Calculated properties

double perovskite Sr2AlTaO6 in Fm-3m | HSE06 | volume per atom: 11.8 Å³ per atom
smithsonite (ZnCO3) in R-3c | r2SCAN | volume per atom: 9.3 Å³ per atom; vs expt.: volume = 9.39 Å³/atom (diffraction)
Sr3O2Te in Immm | r2SCAN+rVV10 | volume per atom: 23.7 Å³ per atom
Ba4MnCu4Al in P21/m | r2SCAN+rVV10 | volume per atom: 30.7 Å³ per atom
In2Al5N4 in P3m1 | r2SCAN | volume per atom: 14.0 Å³ per atom
Be2GeSiP4 in I-4 | HSE06 | volume per atom: 17.0 Å³ per atom
Ga2TeSe in R3m | r2SCAN+rVV10 | volume per atom: 27.4 Å³ per atom
PtSeO3 in P21/m | HSE06+D3 | volume per atom: 14.5 Å³ per atom
TlInTe in P-3m1 | r2SCAN+rVV10 | volume per atom: 32.4 Å³ per atom
AgCuBeSiTe4 in Pc | HSE06+D3 | volume per atom: 25.2 Å³ per atom
Mg4ZnO5 in C2/c | r2SCAN+rVV10 | volume per atom: 9.3 Å³ per atom
Mg3W4(OH)S8Cl5 in P3 | r2SCAN | volume per atom: 20.3 Å³ per atom